Computed values

compound & space group & case & theory & remark & result & expt. \\
\hline
Ba$_2$ZrSnO$_6$ & Fm$\bar{3}$m, #225 & - & HSE06 hybrid DFT & doubtful: two programs disagree under PBEsol & shear modulus (Hill average) 99.51 GPa; Young's modulus (Hill average) 248.2 GPa; Poisson's ratio (Hill average) 0.247; longitudinal speed of sound in a polycrystal 6.641 km/s; transverse speed of sound in a polycrystal 3.848 km/s; elastic Debye temperature 523.3 K & - \\
HfZr$_2$PtTe$_8$ & P3m1, #156 & - & GAM & - & density of states within about 0.4 eV of the Fermi level 0.284 states/eV per atom & - \\
Pt$_2$Cu (001) surface & Cmcm, #63 & 5.8 Å film & r2SCAN+SOC & - & theoretical band gap 0.00 eV & - \\
SrPS$_4$ (110) surface & P$\bar{1}$, #2 & 10.8 Å film & HSE12 & doubtful: it includes the strain energy of another functional's geometry & surface energy 0.02 J/m2 & - \\
In$_3$PAs$_2$ (10$\bar{1}$0) surface & P$\bar{3}$m1, #164 & 10.2 Å film & HISS & doubtful: it includes the strain energy of another functional's geometry & surface energy 0.70 J/m2 & - \\
V$_5$S$_8$ & C2/m, #12 & Mo on the vanadium site (Mo$_\text{V}$) (site 2 of 3), 1 in 10 & HSE06 hybrid DFT & doubtful & net spin moment of the cell 13 μB; largest spin moment on one atom 1.955 μB & - \\
theta-Al$_2$O$_3$ & - & Mo on the Al site (Mo$_\text{Al}$) (6-fold site), 1 in 12 & DFT (PBEsol) & doubtful: differences from other cells or methods may come from unequal k-meshes, smearings or other settings & largest spin moment on one atom 1.835 μB & - \\
tetragonal SrTiO$_3$ & - & Bi on the Ti site (Bi$_\text{Ti}$), 1 in 8 & ωB97X & - & theoretical widest gap near the Fermi level 1.810 eV; theoretical gap between filled and empty levels 0.000 eV & undoped SrTiO3 (I4/mcm): band gap = 3.2 eV (single crystal, 4.2 K, spectroscopic ellipsometry) \\
HgMnO3 & R-3 & - & PBEsol+DMFT & - & largest lasting moment of a d shell in the paramagnet 2.931 μB; largest instantaneous moment of a d shell 3.133 μB & - \\
Rb$_2$Sb$_2$SSe$_3$ & P1, #1 & As on the Se site (As$_\text{Se}$) (site 1 of 3), 1 in 12 & r2SCAN+rVV10 & - & net spin moment of the cell 1 μB; largest spin moment on one atom 0.302 μB & - \\
Y2TiMnGa2B & Cm & - & DFT-LDA & doubtful: it includes the strain energy of another functional's geometry & formation energy -0.30 eV/atom & - \\
U$_2$RhC$_2$ & I4/mmm, #139 & B on the C site (B$_\text{C}$), 1 in 10 & DFT (PBEsol) & - & density of states within about 0.4 eV of the Fermi level 1.658 states/eV per atom; spin polarisation near the Fermi level 35.84 %; net spin moment of the cell 7.045 μB; largest spin moment on one atom 0.604 μB & - \\
BaO$_6$Br$_2$ & C2/c, #15 & - & r2SCAN meta-GGA & - & shortest distance between two atoms 1.654 Å & - \\
Zr3Au & P4/mmm & - & DFT (PBEsol) & - & formation energy -0.33 eV/atom & - \\
VMn$_3$Te$_8$ & R$\bar{3}$m, #166 & - & r2SCAN+rVV10 & - & volume 26.9 Å³/atom & - \\
TiVC & I$\bar{4}$m2, #119 & - & r2SCAN+D3(BJ)-ATM & - & density of states within about 0.4 eV of the Fermi level 0.571 states/eV per atom & - \\